When the point defect Sn(Al) (site 4 of 4) in MnAl5 (P21/m) (substituted fraction x = 1/30) is calculated with r2SCAN meta-GGA, the lattice constant a is 3.176 Å, the lattice constant b is 8.350 Å, the lattice constant c is 6.968 Å, the mean distance from the doped site to its 2 nearest neighbours is 2.608 Å and the change in volume per atom is 1.614 %.

When the point defect Si(C) (site 5 of 5) in ordered Ta0.2Nb1.8C (P3m1) (doped with 20% silicon) is calculated with r2SCAN meta-GGA, the lattice constant a is 3.151 Å, the lattice constant c is 25.63 Å, the mean distance from the doped site to its 6 nearest neighbours is 2.546 Å and the change in volume per atom is 4.285 %.

We ran r2SCAN meta-GGA on Cr3Si4 (I4/mmm) and found that its lattice constant a is 3.024 Å and its lattice constant c is 17.74 Å.

We ran HSE06 hybrid DFT on the point defect Cl(S) in BaCoSO (P21/m) (substituted fraction x = 1/8) and found that its lattice constant a is 4.010 Å, its lattice constant b is 6.091 Å, its lattice constant c is 6.717 Å, its mean distance from the doped site to its 2 nearest neighbours is 2.625 Å and its change in volume per atom is 0.506 %.

When the point defect Co(Mn) in L21 MnFe2Al (substituted fraction x = 1/8) is calculated with DFT (PBEsol) (remark: not the ground state), the lattice constant a is 5.594 Å, the mean distance from the doped site to its 8 nearest neighbours is 2.414 Å and the change in volume per atom is -0.323 %.

When the point defect Ga(Hg) in Cd2Hg2SeTe3 (P-4m2) (substituted fraction x = 1/8) is calculated with r2SCAN meta-GGA, the lattice constant a is 4.581 Å, the lattice constant c is 12.83 Å, the mean distance from the doped site to its 4 nearest neighbours is 2.707 Å and the change in volume per atom is -0.097 %.

When the point defect W(Ti) in TiRhAs (P31m) (substituted fraction x = 1/9) is calculated with r2SCAN meta-GGA, the lattice constant a is 6.470 Å, the lattice constant c is 3.711 Å, the mean distance from the doped site to its 11 nearest neighbours is 2.831 Å and the change in volume per atom is -0.073 %.

When WMoSSe3 (Pmc21) is calculated with HSE06+D3, the lattice constant a is 3.234 Å, the lattice constant b is 5.596 Å, the lattice constant c is 13.01 Å, the density is 7.743 g/cm³, the mean distance to the nearest neighbour is 2.446 Å and the mean spacing of the layers is 6.503 Å.

We ran HSE06 hybrid DFT on NaFeGe2O6 pyroxene (remark: not the ground state) and found that its lattice constant a is 10.09 Å, its lattice constant b is 8.936 Å, its lattice constant c is 5.548 Å, its density is 4.474 g/cm³, its mean distance to the nearest neighbour is 1.822 Å and its β of the conventional cell is 108.2 °. Measurements on it find a = 10.009, b = 8.912, c = 5.509 Å (150 K, powder diffraction, on the paper's own axes).

When the point defect Ti(V) in TaVO5 (P4/nmm) (substituted fraction x = 1/4) is calculated with r2SCAN meta-GGA, the lattice constant a is 6.852 Å, the lattice constant c is 3.983 Å, the mean distance from the doped site to its 4 nearest neighbours is 1.806 Å and the change in volume per atom is 1.105 %.

When CaRhSb2 (P4/nmm) is calculated with r2SCAN meta-GGA, the lattice constant a is 4.362 Å, the lattice constant c is 10.18 Å, the density is 6.629 g/cm³, the mean distance to the nearest neighbour is 2.902 Å and the shortest distance between two atoms is 2.618 Å.

We ran HSE06 hybrid DFT on Cd3Hg2SeTe4 (Imm2) and found that its lattice constant a is 4.593 Å, its lattice constant b is 4.595 Å, its lattice constant c is 32.28 Å, its density is 6.473 g/cm³, its mean distance to the nearest neighbour is 2.794 Å and its shortest distance between two atoms is 2.700 Å.

We ran r2SCAN meta-GGA on the point defect O(N) in Co3CdN (Pm-3m) (substituted fraction x = 1/7) and found that its lattice constant a is 3.841 Å and its mean distance from the doped site to its 6 nearest neighbours is 1.967 Å.

When Ta3Ir (Pm-3n) is calculated with r2SCAN meta-GGA, the lattice constant a is 5.146 Å.

We ran r2SCAN meta-GGA on In substituting for Nb in NbRh (P4/mmm) (12.5% In) and found that its lattice constant a is 2.875 Å, its lattice constant c is 3.812 Å, its mean distance from the doped site to its 12 nearest neighbours is 2.847 Å and its change in volume per atom is 0.733 %.

When the point defect Bi(Te) (next to 2 Hf and 1 Zr) in Hf3ZrS5Te3 (Pm) (substituted fraction x = 1/6) is calculated with r2SCAN+D3(BJ), the lattice constant a is 6.411 Å, the lattice constant b is 3.757 Å, the lattice constant c is 12.79 Å, the mean distance from the doped site to its 3 nearest neighbours is 3.081 Å and the change in volume per atom is -0.127 %.

We ran r2SCAN meta-GGA on the point defect Ga(Si) in YCuSi (Pmmm) (substituted fraction x = 1/8) and found that its lattice constant a is 3.871 Å, its lattice constant b is 4.084 Å, its lattice constant c is 7.103 Å, its mean distance from the doped site to its 3 nearest neighbours is 2.397 Å and its change in volume per atom is 0.452 %.

We ran r2SCAN meta-GGA on the point defect Sn(Nb) in Ba3SrNb2O9 (P-3m1) (substituted fraction x = 1/4) and found that its lattice constant a is 5.955 Å, its lattice constant c is 7.693 Å, its mean distance from the doped site to its 3 nearest neighbours is 2.035 Å and its change in volume per atom is 0.521 %.

We ran r2SCAN meta-GGA on Sc4Pt2PdCu (R-3m) and found that its lattice constant a is 4.627 Å and its lattice constant c is 22.69 Å.

We ran r2SCAN meta-GGA on In4Al3PAs6 (R3m) and found that its lattice constant a is 4.162 Å and its lattice constant c is 71.62 Å.

When HfTiNi2Ge4 (P4mm) is calculated with r2SCAN meta-GGA, the lattice constant a is 3.744 Å and the lattice constant c is 8.637 Å.

When Lu2Ga2B4O11N (P1) is calculated with HSE06 hybrid DFT, the lattice constant a is 4.725 Å, the lattice constant b is 4.747 Å and the lattice constant c is 10.64 Å.

When the point defect Ni(Fe) in epsilon-iron monosilicide (substituted fraction x = 1/16) is calculated with DFT (PBEsol), the lattice constant a is 4.407 Å, the mean distance from the doped site to its 13 nearest neighbours is 2.531 Å and the change in volume per atom is 0.226 %.

When ZrNb3C3 (R3m) is calculated with r2SCAN meta-GGA, the lattice constant a is 3.178 Å, the lattice constant c is 31.23 Å, the density is 7.404 g/cm³, the mean distance to the nearest neighbour is 2.220 Å and the shortest distance between two atoms is 2.154 Å.